CuInSiO4 (Imma, orthorhombic), Ga_Si center, site fraction 1/6 by DFT-HSE06 (remark: doubtful) => calculated widest gap near the Fermi level 0.411 eV
CsSbCl6 (R-3, rhombohedral), neutral V_Cl center, 32-atom supercell by N12-SX => calculated widest gap near the Fermi level 1.997 eV, calculated gap between filled and empty levels 1.207 eV, net spin moment of the cell 1 μB, largest spin moment on one atom 0.285 μB
Y2O2BrI (P4mm, tetragonal) by HSE06+D3(BJ) => calculated widest gap near the Fermi level 4.541 eV, calculated gap between filled and empty levels 4.541 eV
tellurantimony (Sb2Te3) by PBE0 => calculated widest gap near the Fermi level 0.914 eV, calculated gap between filled and empty levels 0.914 eV [experimental value: band gap 0.3 eV (rhombohedral)]
ZrTi2SnSe8, neutral Ti vacancy in a sheet, 24-atom cell by HSEsol => calculated widest gap near the Fermi level 0.935 eV, calculated gap between filled and empty levels 0.935 eV
Ga2GeO5 (Pnnm, orthorhombic), Ta_Ge center, site fraction 1/4 by DFT-r2SCAN => calculated widest gap near the Fermi level 3.156 eV, calculated gap between filled and empty levels 0.000 eV
CrPS3Te, Zn_Cr center in a sheet, site fraction 1/6 by HISS => calculated widest gap near the Fermi level 1.861 eV, calculated gap between filled and empty levels 0.505 eV, net spin moment of the cell 14 μB, largest spin moment on one atom 3.095 μB
Cs5HF4 (I4/m, tetragonal), neutral V_Cs center (next to 4 F and 2 H), 30-atom supercell by DFT-PBEsol => calculated widest gap near the Fermi level 3.653 eV, calculated gap between filled and empty levels 0.204 eV
In6AlP6As (R3m, rhombohedral), neutral Li_i center, 42-atom supercell by r²SCAN+D3(BJ) => calculated widest gap near the Fermi level 0.897 eV, calculated gap between filled and empty levels 0.000 eV
stibnite Sb2S3 (Pnma, orthorhombic), Na_Sb center (3-fold site), site fraction 1/16 by rVV10 => calculated widest gap near the Fermi level 1.108 eV, calculated gap between filled and empty levels 0.000 eV [experimental value: undoped Sb2S3 (Pnma): band gap 1.7 eV (0 K)]
NaMgIrH6 (F-43m, cubic), Ca_Mg center, site fraction 1/4 by DFT-r2SCAN => calculated widest gap near the Fermi level 3.902 eV, calculated gap between filled and empty levels 3.902 eV
Cd6S5Se (R3), neutral Se-on-S antisite (site 1 of 3), 24-atom cell by r²SCANh => calculated widest gap near the Fermi level 2.064 eV, calculated gap between filled and empty levels 2.064 eV
Ca2VO3 (Immm, orthorhombic) by r²SCAN0 => calculated widest gap near the Fermi level 4.848 eV, calculated gap between filled and empty levels 4.848 eV, largest spin moment on one atom 2.447 μB
CdZnSSe (Pm, monoclinic), neutral V_Se center (site 1 of 4), 32-atom supercell by DFT-HSE06 => calculated widest gap near the Fermi level 1.867 eV, calculated gap between filled and empty levels 1.867 eV [experimental value: Cd0.5Zn0.5S0.5Se0.5 (wurtzite, P63mc): band gap 2.45 eV (film, 300 K, optical transmission)]
SrCaZnP2 (Cmc21), Lu substituting for Sr, 1 in 6 by DFT-HSE06 => calculated widest gap near the Fermi level 1.405 eV, calculated gap between filled and empty levels 0.000 eV
alpha-PbO2-type GeO2, Ru_Ge center, site fraction 1/8 by DD-r²SCANH => calculated widest gap near the Fermi level 3.156 eV, calculated gap between filled and empty levels 3.156 eV, net spin moment of the cell 2 μB, largest spin moment on one atom 1.618 μB [experimental value: undoped GeO2 (rutile, P42/mnm): band gap 4.68 eV (10 K, optical absorption)]